Simulation summary

Q: What does r²SCAN give for Zr6BSb2 (space group P-62m)?
A: The volume is 21 Å³/atom.

Q: What does r²SCAN give for TiNb (space group I4/mmm, no. 139)?
A: The volume is 18 Å³/atom.

Task: estimate the r²SCAN result for CoSn4 (space group Ccce).
Answer: volume 23 Å³/atom

Q: What does PBEsol give for Zr2PtPdGa2 (space group Amm2, no. 38)?
A: The volume is 17 Å³/atom.

Q: What does PET-OMAD-S (machine-learned potential) give for MgLa2IrRh2Ga4 (space group I2_12_12_1, no. 24)?
A: The volume is 19 Å³/atom.

Q: What does PET-OMat-S (machine-learned potential) give for SrAgVTe3 (space group P2_1/m, no. 11)?
A: The volume is 28 Å³/atom.

Q: What does PBEsol give for MgZnTe2 (space group Pm, no. 6)?
A: The volume is 31 Å³/atom.

Task: estimate the PET-OMat-S (machine-learned potential) result for HfZrAsP (space group R3m, no. 160).
Answer: volume 19 Å³/atom

Task: estimate the CHGNet 0.3.0 (machine-learned potential) result for Na3ScBr6 (space group P-31c, no. 163).
Answer: volume 32 Å³/atom
Experiment gives Na3ScBr6 (P-31c) a volume of 29.78 Å³/atom (diffraction).

Task: estimate the r²SCAN result for Ca2ZnNSb (space group P4/mmm, no. 123).
Answer: volume 20 Å³/atom

Q: What does r²SCAN give for Cu2HgSiO4 (space group Pmn2_1, no. 31)?
A: The volume is 12 Å³/atom.

Q: What does Stillinger-Weber (force field) give for Cd4HgS2TeSe2 (space group Cm)?
A: The volume is 28 Å³/atom.

Q: What does PBEsol give for MnPdCo6 (space group P-6m2, no. 187)?
A: The volume is 11 Å³/atom.

Q: What does PBEsol give for Cd3ZnTeSe3 (space group Cm)?
A: The volume is 28 Å³/atom.

Q: What does HSE06 give for CuSbTe (space group Pnma, no. 62)?
A: The volume is 29 Å³/atom.

Task: estimate the PBEsol result for Zr2NiZn3 (space group P63/mmc).
Answer: volume 15 Å³/atom